First-principles data

matlockite-type barium fluoroiodide; DFT-HSE06; average volume per atom 29.7 Å^3/atom [experiment: volume = 28.74 Å³/atom (diffraction)]
ordered HgTe0.25S0.75 [Pmn21, no. 31]; r2SCANh; average volume per atom 27.9 Å^3/atom